1. Ti5Ru3 (P4/mmm): HISS bulk modulus K 209 GPa
2. K2CdSnBr6 (R3): PET-OMAD-S (machine-learned potential) bulk modulus K 24 GPa
3. RbRuS2 (C2/c): PET-OMat-S (machine-learned potential) bulk modulus K 22 GPa
4. SrRuO3 (P21/m): MACE-MPA-0 (machine-learned potential) bulk modulus K 119 GPa [measured: SrRuO3 (Pnma): bulk modulus 171.7 GPa (polycrystal, 97% dense, ultrasonic pulse-echo)]
5. La6Sn3O2 (I4/mmm): MACE-MPA-0 (machine-learned potential) bulk modulus K 51 GPa
6. HfAl4C5 (R-3m): SevenNet-l3i5 (machine-learned potential) bulk modulus K 182 GPa
7. Ag2NiAl4 (R-3m): HSE bulk modulus K 109 GPa
8. Rb2ScRuO6 (Fm-3m): GGA-PBEsol bulk modulus K 140 GPa
9. La5Ag4Sn (P4/mmm): PET-OMAD-S (machine-learned potential) (remark: doubtful: it relaxed to a cell whose proportions differ from the given one's by over 8%) bulk modulus K 54 GPa
10. Li2SnF6 (R3), on the lattice of Li2PbF6: GGA-PBEsol bulk modulus K 27 GPa
11. HfMnIrGe (F-43m): HSE bulk modulus K 221 GPa
12. NiPt5Zn4 (P4/mmm): MACE-MPA-0 (machine-learned potential) bulk modulus K 179 GPa
13. RbNaIrF6 (P312): GGA-PBEsol bulk modulus K 22 GPa
14. Fe3Ni5 (R-3m): MEAM (force field) bulk modulus K 182 GPa
15. CuScTe2 (I-42d): SevenNet-l3i5 (machine-learned potential) bulk modulus K 37 GPa
16. Zr4VCrN6 (C2/m): MACE-MPA-0 (machine-learned potential) bulk modulus K 235 GPa